Calculated properties

Formula & Symmetry & System & Theory & Remark & Cell volume per atom [Å3/atom] & expt. \\
\hline
Sc2SnSe & R-3m & - & DFT-r2SCAN & doubtful: it relaxed to a cell whose proportions differ from the given one's by over 8% & 23.1 & - \\
CuAgHgSiTe4 & I-4 & - & DFT-HSE06 & - & 29.9 & - \\
orthorhombic BaAg$_{2}$SnS$_{4}$ & I222 & - & HISS & - & 25.3 & volume = 24.78 Å³/atom (diffraction) \\
hexagonal Ti$_{6}$SeO$_{5}$ & P-62m & +1% biaxial strain in the (10-10) plane & r²SCAN+rVV10 & - & 10.9 & - \\
rhombohedral Sc$_{2}$Co$_{3}$Ga & R-3m & - & PET-OMat-S (machine-learned potential) & - & 14.2 & - \\
orthorhombic ordered Cd$_{0.5}$Zn$_{0.5}$Te & Pmm2 & - & DFT-r2SCAN & - & 31.8 & - \\
tetragonal V$_{2}$Sn & I4/mmm & at 6 GPa & DFT-HSE06 & - & 14.9 & - \\
orthorhombic Al$_{2}$TaAsO$_{8}$ & Cmmm & - & DFT-r2SCAN & - & 9.6 & - \\